DFT results

crystal & space group & experiment & method & result \\
\hline
trigonal gallium monotelluride & No. 164 & GaTe (P63/mmc): smallest direct gap 1.45 eV (film, optical transmission) & r2SCAN+rVV10 & computed least direct gap 0.80 eV \\
cubic Na3CuMgMo3O12 & No. 206 & - & HSE06 & computed least direct gap 2.56 eV; computed band gap with spin-orbit coupling 2.53 eV \\
Rb7LiSi8 & Pa-3 & - & r2SCAN & computed least direct gap 1.98 eV; computed band gap with spin-orbit coupling 1.94 eV \\
triclinic Rb4Sr4BiV3O16 & No. 2 & - & HSE06 & computed least direct gap 3.68 eV \\